GaBPSb [P3m1] by PET-MAD-S 1.6 (machine-learned potential) (remark: without LO-TO splitting) → top zone-centre optical mode 674 cm-1
Ce<sub>2</sub>ZrO<sub>6</sub> [P-3m1], +1.6% biaxial strain in the (0001) plane, other dimensions held by PBE (remark: without LO-TO splitting) → top zone-centre optical mode 540 cm-1
Pb2HfTiO6 [P4/mmm] by PBEsol (remark: without LO-TO splitting) → top zone-centre optical mode 751 cm-1
GaCuS<sub>2</sub> [P3m1] by WC (remark: without LO-TO splitting) → top zone-centre optical mode 391 cm-1; vs measured: GaCuS2 (chalcopyrite, I-42d): highest zone-centre phonon = 372 cm⁻¹ (Raman spectroscopy)
AuScSe<sub>2</sub> [P3m1], -1.2% biaxial strain in the (11-20) plane by PBEsol (remark: without LO-TO splitting) → top zone-centre optical mode 269 cm-1
fluorite-type SrCl<sub>2</sub> [Fm-3m] by PBEsol (remark: without LO-TO splitting) → top zone-centre optical mode 180 cm-1
Mg3Zn2CdS3Se3 [P31m], +1.2% uniaxial strain along [0001] by PBEsol (remark: without LO-TO splitting) → top zone-centre optical mode 339 cm-1
Cd<sub>7</sub>Al [P4/mmm] by PBE (remark: without LO-TO splitting) → top zone-centre optical mode 162 cm-1
Sn<sub>2</sub>SSe [R-3m] by PBEsol (remark: without LO-TO splitting) → top zone-centre optical mode 181 cm-1
IrCuAl<sub>2</sub> [P4/mmm], -3% biaxial strain in the (100) plane by PBE (remark: without LO-TO splitting) → top zone-centre optical mode 377 cm-1
SiGe [R-3m], +1% uniaxial strain along [11-20] by PBEsol (remark: without LO-TO splitting) → top zone-centre optical mode 478 cm-1; vs measured: Si0.5Ge0.5 (diamond-type random alloy, Fd-3m): highest zone-centre phonon = 490 cm⁻¹ (film, 300 K, Raman scattering)
half-Heusler TiPtGe [F-43m], -1% biaxial strain in the (111) plane by PET-MAD-S 1.6 (machine-learned potential) (remark: without LO-TO splitting) → top zone-centre optical mode 257 cm-1
AgNiPI [R3m] by PBEsol (remark: without LO-TO splitting) → top zone-centre optical mode 399 cm-1
wurtzite GaP [P63mc] by PBE (remark: without LO-TO splitting) → top zone-centre optical mode 354 cm-1; vs measured: GaP (zinc blende, F-43m): highest zone-centre phonon = 367 cm⁻¹ (Raman spectroscopy)
Cd<sub>2</sub>SSe [P-4m2], on the lattice of Hg2SSe by revPBE (remark: without LO-TO splitting) → top zone-centre optical mode 218 cm-1
B2 NiMn [Pm-3m] by PBEsol (remark: without LO-TO splitting) → top zone-centre optical mode 257 cm-1
Ga<sub>2</sub>Al<sub>3</sub>Sb<sub>2</sub>As<sub>3</sub> [Cm] by PET-OMat-S (machine-learned potential) (remark: without LO-TO splitting) → top zone-centre optical mode 341 cm-1
Mo<sub>2</sub>S<sub>3</sub>Te [P3m1], -1.5% uniaxial strain along [0001] by PBE+D3(BJ) (remark: without LO-TO splitting) → top zone-centre optical mode 452 cm-1
chlorargyrite (AgCl), on the lattice of NaCl by PBEsol (remark: without LO-TO splitting) → top zone-centre optical mode 73 cm-1; vs measured: unstrained AgCl (Fm-3m): highest zone-centre phonon = 119 cm⁻¹ (25 K, far-infrared reflection)
Rb2SnGeI6 [P4/mmm] by PET-OMAD-S+D3(BJ) (machine-learned potential) (remark: without LO-TO splitting) → top zone-centre optical mode 135 cm-1
CaTiO<sub>2</sub>Se [Pmm2] by r2SCAN (remark: without LO-TO splitting) → top zone-centre optical mode 698 cm-1
TiLi<sub>2</sub>Al [Fm-3m] by PBEsol (remark: without LO-TO splitting) → top zone-centre optical mode 473 cm-1
LiAgClBr [P4/mmm], -1.2% biaxial strain in the (100) plane by PBE (remark: without LO-TO splitting) → top zone-centre optical mode 160 cm-1
cubic LaAlO<sub>3</sub>, -1% biaxial strain in the (001) plane by optB86b-vdW (remark: without LO-TO splitting) → top zone-centre optical mode 707 cm-1
LiBeSb [P6<sub>3</sub>/mmc] by PBE (remark: without LO-TO splitting) → top zone-centre optical mode 546 cm-1
SrCaTa<sub>2</sub>O<sub>6</sub> [Imm2] by SevenNet-l3i5 (machine-learned potential) (remark: without LO-TO splitting) → top zone-centre optical mode 680 cm-1
In<sub>8</sub>P<sub>5</sub>Sb<sub>3</sub> [Pm] by PET-MAD-S 1.6 (machine-learned potential) (remark: without LO-TO splitting) → top zone-centre optical mode 317 cm-1
AlB2-type ScB<sub>2</sub>, +2% uniaxial strain along [11-20] by PBEsol (remark: without LO-TO splitting) → top zone-centre optical mode 772 cm-1
LiSi2N3 [Cmc21], +2.25% shear strain between [100] and [001] by LDA (remark: without LO-TO splitting) → top zone-centre optical mode 1071 cm-1
MoSeTe [P-6m2] by SevenNet-l3i5+D3(BJ) (machine-learned potential) (remark: without LO-TO splitting) → top zone-centre optical mode 325 cm-1
Ba2SrZr3O9 [P4/mmm] by rigid-ion Morse (force field) (remark: without LO-TO splitting) → top zone-centre optical mode 880 cm-1
RuCoSi<sub>4</sub> [R-3m] by PET-OMat-S (machine-learned potential) (remark: without LO-TO splitting) → top zone-centre optical mode 335 cm-1